Simulation summary

According to HSE06, monoclinic MnGeBr4 (C2/m) has a largest atomic spin magnetic moment of 4.657 Bohr magnetons.
At the HSE06+D3(BJ) level, monoclinic AgP2VS6 (P2/c) shows a largest atomic spin magnetic moment of 1.883 Bohr magnetons.
According to r2SCAN-L, orthorhombic NiScNO (Pmmm) has a largest atomic spin magnetic moment of 1.372 Bohr magnetons.
At the AM05 level, Cr3Pd (Pm-3n) (on the lattice of V3Pd) shows a largest atomic spin magnetic moment of 0.003 Bohr magnetons.
At the HSE06 level, triclinic MoV2Te6 (P-1) (remark: doubtful) shows a largest atomic spin magnetic moment of 1.927 Bohr magnetons.
According to HSE06, tetragonal CuWBa2O6 (I4/mmm) (+2% biaxial strain parallel to (001)) has a largest atomic spin magnetic moment of 0.790 Bohr magnetons.
According to LDA, Ag2Cr3TaS8 (R-3m) (spins parallel) has a largest atomic spin magnetic moment of 2.547 Bohr magnetons.
According to r2SCAN+rVV10, rhombohedral Zr3MnO8 (R-3m) (constrained to the MnRh3O8 lattice) has a largest atomic spin magnetic moment of 2.784 Bohr magnetons and an optical transition energy (median) of 7.611 eV.
At the PBEsol level, trigonal Ce2O2S (P-3m1) (+3% biaxial strain parallel to (0001)) shows a largest atomic spin magnetic moment of 0.800 Bohr magnetons, an elastic strain energy of 19.55 meV/atom and a ⟨σ_∥⟩ (tension positive) of 5.520 GPa.
At the r2SCAN+SOC level, Sr2CrNbO6 (Fm-3m) (spins alternating (001) planes) shows a largest atomic spin magnetic moment of 2.719 Bohr magnetons, a largest single-atom μ_orb (magnitude) of 0.026 Bohr magnetons and an E − E(FM start) of -37.09 meV per Cr atom.
At the HSE06 level, orthorhombic CrMg2CaSe4 (Fmmm) (remark: not the ground state) shows a largest atomic spin magnetic moment of 3.689 Bohr magnetons.
According to PBEsol, triclinic MnMg2N3 (P-1) has a largest atomic spin magnetic moment of 0.932 Bohr magnetons.
According to PBEsol, monoclinic BiMn2Na3O6 (C2/m) (under an applied pressure of 10 GPa) has a largest atomic spin magnetic moment of 3.414 Bohr magnetons.
According to WC, triclinic VFeSb2O8F2 (P-1) has a largest atomic spin magnetic moment of 2.749 Bohr magnetons.
According to HSE06, monoclinic NiLaBaAsO6 (Cm) has a largest atomic spin magnetic moment of 1.731 Bohr magnetons.
According to B3LYP, trigonal ZnMnPbF6 (P312) has a largest atomic spin magnetic moment of 4.616 Bohr magnetons.
At the PBEsol level, rhombohedral AgCoY2O6 (R-3) (constrained to the Y2CoCuO6 lattice) (remark: doubtful) shows a largest atomic spin magnetic moment of 0.722 Bohr magnetons.
According to r2SCAN, cubic Ni7W (Fm-3m) (remark: doubtful) has a largest atomic spin magnetic moment of 0.874 Bohr magnetons.
According to revTPSS, rhombohedral RuAg2Br6 (R-3) has a largest atomic spin magnetic moment of 1.079 Bohr magnetons.
At the rev-vdW-DF2 level, orthorhombic CrSCl (chromium sulfide chloride) (Pmmn) (+0.5% biaxial strain parallel to (001)) shows a largest atomic spin magnetic moment of 2.889 Bohr magnetons, a magnetocrystalline anisotropy energy (MAE, easy axis positive) of -0.006 meV/atom, a magnetocrystalline anisotropy constant K (K > 0 for an easy axis) of -0.049 MJ/m³, an orbital magnetic moment of the most magnetic element of -0.022 Bohr magnetons, an elastic strain energy of 0.370 meV/atom and a ⟨σ_∥⟩ (tension positive) of 0.736 GPa.
According to PBEsol, trigonal OsMnBaO6 (P312) has a largest atomic spin magnetic moment of 2.378 Bohr magnetons.
At the PBEsol+SOC level, hexagonal Gd2O3 (P-3m1) (+5.4% shear strain between [11-20] and [1-100]) shows a largest atomic spin magnetic moment of 6.736 Bohr magnetons and a largest single-atom μ_orb (magnitude) of 0.016 Bohr magnetons.
At the MS-PBEl level, rhombohedral Cr2MnSiSe6 (R3) shows a largest atomic spin magnetic moment of 4.356 Bohr magnetons.
At the LAK level, rhombohedral FeBi2TiO6 (R-3) shows a largest atomic spin magnetic moment of 3.691 Bohr magnetons.
At the LDA level, ZnCoSe2 (P-4m2) shows a largest atomic spin magnetic moment of 1.095 Bohr magnetons.
At the HSE06 level, triclinic Zn2CuP2O8 (P-1) (-1.2% biaxial strain parallel to (100)) shows a largest atomic spin magnetic moment of 0.757 Bohr magnetons, an elastic strain energy of 1.885 meV/atom and a ⟨σ_∥⟩ (tension positive) of -1.897 GPa.
According to PBEsol, 2H delafossite cuprous chromite (moments aligned in the same direction) has a largest atomic spin magnetic moment of 2.817 Bohr magnetons. In experiments on CuCrO2 (R-3m), the ordered moment is 2.8 μB (single crystal, for Cr, 5 K, neutron diffraction).
According to r2SCAN, MgV2O5 (Cmcm) (at 12 GPa) has a largest atomic spin magnetic moment of 1.011 Bohr magnetons.
At the OFR2 level, Ba2MnIn2O6 (R-3m) shows a largest atomic spin magnetic moment of 2.799 Bohr magnetons.
According to PBEsol, BaNaNiF6 (C2) has a largest atomic spin magnetic moment of 0.767 Bohr magnetons.
At the optB88-vdW+U+SOC level, cubic LaFeO3 (Pm-3m) shows a largest atomic spin magnetic moment of 4.450 Bohr magnetons and a largest single-atom μ_orb (magnitude) of 0.014 Bohr magnetons. In the lab, LaFeO3 (Pnma) shows an ordered moment of 4.6 μB (for Fe).
At the PBE+U level, tetragonal Sn2EuSi2 (P42mc) shows a largest atomic spin magnetic moment of 6.780 Bohr magnetons.